Compound; Symmetry; Theory; Remark; Result; lab value
vacancy-ordered double perovskite rubidium hexabromostannate; -; r2SCAN+rVV10; -; energy of formation -1.40 eV/atom; -
YOsB2; Pnma; r2SCAN; -; "spin polarisation of the current, negative for the minority spin 0.0 %; lowest plasma frequency of any direction 1.62 eV; highest plasma frequency of any direction 1.99 eV; resistivity times mean free path 33.7 10⁻¹⁶ Ω m²; resistivity times mean free path, along the best axis 30.0 10⁻¹⁶ Ω m²; resistivity times mean free path, along the worst axis 39.0 10⁻¹⁶ Ω m²"; -
ZnGeN2 (zinc germanium nitride); #115; HSE06; -; volume 11.3 Å³/atom; ZnGeN2 (Pna21): volume 11.40 Å³/atom (diffraction)
AgO (silver(I,III) oxide); #66; r2SCAN, for the best-conducting or the mean polarisation; above a zero of ε1 at 2.03 eV that is too damped to count; energy of the lowest plasmon for the best-conducting or the mean polarisation 3.65 eV; -